[r²SCAN] Mg2SnSe4 (space group Pnma): average volume per atom = 25.3 Å³ per atom
[vdW-DF-cx] Pb₂Bi₂Se₅ (space group No. 164): elongation of the Wulff shape = 1, particle flatness (Wulff model) = 2.64, relative area of the most exposed facet family in the Wulff construction = 55 %, area-averaged γ of the equilibrium crystal shape (ECS) = 0.30 J/m2, formation energy at a particle size of 5 nm = -0.366 eV atom⁻¹, Wulff crystal sphericity = 0.74
[r²SCANh] Y₈MnTi₄Sn₃O₂₈ (space group No. 10) (remark: the magnetic order is undecided): maximum magnetic moment on an individual atom = 2.63 μ_B, saturation magnetisation μ_0M_s = 0.07 T
[r²SCAN] MnPtSb₆ (space group No. 12): elastic shear modulus = 38 GPa, Young's modulus = 91 GPa
[r²SCAN] MgHfB₄(0001) slab (space group No. 191): specific surface energy = 1.65 J/m2
[r²SCAN] Zr₅CuBi₃ (space group No. 193): B0 = 111 GPa
[the study of a defect in HSE06 (with r²SCAN's lattice and size correction)] titania-II (space group No. 60), Zr in an interstitial position (Zrᵢ): depth of the deepest CTL from the closest band edge (HSE06 hybrid functional) = 0.91 eV
[DD-r²SCANH with spin-orbit coupling] SrZnO₂ (strontium zincate) (space group No. 62): calculated band-gap energy = 5.02 eV; vs lab value: SrZnO2 (Pnma): band gap 3.95 eV (nanostructure, optical absorption edge)
[r²SCAN+rVV10] Sn₅SbTe₄ (space group No. 139): elongation of the Wulff shape = 1, particle flatness (Wulff model) = 1.13, relative area of the most exposed facet family in the Wulff construction = 26 %, area-averaged γ of the equilibrium crystal shape (ECS) = 0.38 J/m2, formation energy at a particle size of 5 nm = -0.118 eV atom⁻¹, Wulff crystal sphericity = 0.93
[r²SCAN+rVV10] Hg3TeS2 (space group Imm2): calculated band-gap energy = 0.00 eV
[r²SCAN] Sc₈PtAu₂ (space group No. 12) (remark: the magnetic order is undecided): magnetic moment per atom = 0.00 μB per atom
[r²SCAN] KBS₂ (potassium metathioborate) (space group No. 167): magnetic moment per atom = 0.00 μB per atom
[RPBE] MoGe₂ (molybdenum digermanide) (space group No. 62), (102)-oriented surface: Ead of O using RPBE = -0.34 eV, Ead of C using RPBE = 2.21 eV, ΔE_C* − ΔE_O* (RPBE) = 2.55 eV
[r²SCAN] Ge₃Si (space group No. 115): B0 = 78 GPa
[PBEsol] Sc₅In₆ (space group No. 71): E_f = -0.42 eV atom⁻¹
[r²SCAN] ZrSbH(101̄0) slab (space group No. 187): specific surface energy = 1.43 J/m2
[r²SCAN] PrPd₂Si₂ (space group No. 139) (remark: 4f moments left out): magnetic moment per atom = 0.00 μB per atom
[r²SCAN] scheelite-type yttrium vanadate (space group No. 88), B in an interstitial position (Bᵢ) (remark: with the framework broken): Eb of one added B atom = -0.03 eV
[r²SCAN+rVV10] La₂ZnSb₄ (space group No. 115): mean E_vac for a set of vacancies = 1.45 eV
[r²SCAN] HfZr₃(101̄0) slab (space group No. 194): specific surface energy = 1.84 J/m2
[r²SCAN] Ca₂NiIr₃ (space group No. 166): average volume per atom = 17.0 Å³ per atom
[r²SCAN+rVV10] Sc₂SiSe (space group No. 63): average volume per atom = 19.0 Å³ per atom
[r²SCAN] GdNiGa₃Ge (space group No. 107): elastic shear modulus = 47 GPa, Young's modulus = 121 GPa
[r²SCAN] Mg₃MoO₆ (space group No. 146), Cu in an interstitial position (Cuᵢ): Eb of one added Cu atom = -2.70 eV, change in cell volume induced by one extra copper atom = 9.6 Å^3, net spin moment change of the simulation cell after inserting one copper atom = 1 μ_B